Calculated properties

crystal	symmetry	case	lab value	functional	remark	result
alpha-GeSe	Pnma	-	smallest direct gap 1.15 eV (single crystal, room-temperature absorption)	PBE0	-	calculated direct band gap 2.03 eV
BaV2O5(SeO3)	Pnma	-	volume 14.02 Å³/atom (296 K, diffraction)	r2SCAN+rVV10	-	mean atomic volume 13.8 Å³ per atom
alpha-NaSbS₂	-	-	NaSbS2 (P-1): volume 23.95 Å³/atom (diffraction)	HSE06+D3	-	mean atomic volume 22.3 Å³ per atom
Zn2Mo3O8	P63mc	on the r2SCAN+U structure	band gap 1.9 eV	PBE0	-	calculated energy gap 3.68 eV
NaCl-type DyAs	-	-	volume 24.14 Å³/atom (diffraction)	r2SCAN0	-	mean atomic volume 24.4 Å³ per atom
CsGdCdSe₃	Cmcm	-	volume 31.48 Å³/atom (153 K, diffraction)	r2SCAN+D3	-	mean atomic volume 31.6 Å³ per atom
chalcopyrite AgGaS₂	I4̄2d	-	highest zone-centre phonon 368.3 cm⁻¹ (E(TO) mode)	r2SCAN-L	without LO-TO splitting	highest phonon wavenumber at q = 0 (without LO–TO splitting) 352 cm⁻¹
CdCl2-type NiCl₂	R3̄m	-	a = 3.483, c = 17.4 Å (diffraction)	revPBE	it relaxed far from the starting structure	lattice constant a 3.540 Å; lattice parameter c 23.718 Å
monoclinic SmPO₄	-	-	formation enthalpy -3.396 eV/atom (monazite, powder, 298.15 K, high temperature drop solution calorimetry)	HSE06+D3	-	E_form -3.23 eV/atom
α-BiB3O6	C2	-	-	r2SCAN+rVV10	-	elastic tensor component C33 138 GPa; elastic tensor component C44 21.2 GPa; elastic tensor component C66 77.7 GPa
antifluorite Mg₂Sn	Fm3̄m	-	shear modulus 34.2 GPa (Voigt average from measured stiffnesses), C11 82.4 GPa (sound velocities), C12 20.8 GPa	r2SCAN meta-GGA	-	isotropic shear modulus 36.5 GPa; polycrystalline Young's modulus E 86.6 GPa; Poisson's ratio (polycrystalline average) 0.187; elastic tensor component C11 88.5 GPa; elastic tensor component C12 24.9 GPa; elastic tensor component C13 24.9 GPa
zinc-blende BeTe	-	-	band gap 2.8 eV (zinc blende, 300 K, indirect, optical reflection)	HSE06, corrected for spin-orbit coupling	-	calculated energy gap 2.35 eV